NbTiSi2 (Cmmm, no. 65), +2.4% biaxial strain in the (001) plane by DFT (PBEsol) => V/N 15 Å3/atom
rock-salt ZnO (Fm-3m), +1% biaxial strain in the (111) plane by DFT-LDA => V/N 9 Å3/atom; vs expt.: unstrained ZnO (P63mc): volume = 11.90 Å³/atom (293 K, diffraction)